First-principles data

Q: What does DD-r²SCANH with spin-orbit coupling give for Ga2Si2O7 [#14]?
A: The calculated band gap is 7.80 eV.

Q: What does GGA-PBEsol give for YCu4Zn2 [I4/mmm]?
A: The bulk modulus is 118 GPa.

Task: estimate the r2SCAN meta-GGA result for the Cl interstitial in inverse spinel zinc orthostannate [#74] (remark: with the framework broken).
Answer: binding energy of one added Cl atom -4.03 eV

Q: What does r²SCAN+rVV10 give for Cd8Zn23FeTe32 [#111]?
A: The energy of formation is -0.50 eV/atom.

Q: What does r2SCAN meta-GGA give for Hg4SeS3 [#31]?
A: The net moment is 0.00 μB/atom.

Q: What does r2SCAN meta-GGA give for Ag2HgGeS4 [#33]?
A: The shear modulus is 15 GPa and the Young's modulus is 42 GPa.

Task: estimate the r2SCAN meta-GGA result for VPd6Au [P4/mmm].
Answer: energy of formation -0.20 eV/atom

Q: What does HSE06 hybrid DFT give for Sr3Al2As4 [#15]?
A: The calculated least direct gap is 1.80 eV and the calculated band gap with spin-orbit coupling is 1.77 eV.

Q: What does r2SCAN meta-GGA give for the (01-18) Ga2Ti5N3 surface [#166]?
A: The work function is 3.43 eV.

Task: estimate the r²SCAN+D4 result for Ta2PtSe7 [#12].
Answer: calculated band gap of a free layer 0.05 eV

Q: What does r2SCAN meta-GGA give for Ca2ZnAs2 [#72]?
A: The density is 4.15 g/cm³, the energy above competing phases is 37 meV/atom and the cohesive energy is 3.40 eV/atom.

Q: What does r2SCAN meta-GGA give for CuZn3 [P3m1]?
A: The volume is 13.2 Å³/atom.

Task: estimate the r2SCAN meta-GGA result for Ho3Cu4Ge4 [#71].
Answer: bulk modulus 110 GPa

Task: estimate the r²SCAN+rVV10 result for Zn5TeSe4 [#119].
Answer: density 5.44 g/cm³, energy above competing phases 14 meV/atom and cohesive energy 2.93 eV/atom

Experimentally, Sb2O(SO4)2 (P41212) has a volume of 14.23 Å³/atom (diffraction).
Q: What does GGA-PBEsol give for Sb2O(SO4)2 [P41212]?
A: The volume is 14.9 Å³/atom.

When Na3Ca2BiO6 (Fddd) is measured, the volume is 13.41 Å³/atom (294 K, diffraction).
Q: What does r2SCAN meta-GGA give for Na3Ca2BiO6 [#70]?
A: The volume is 13.3 Å³/atom.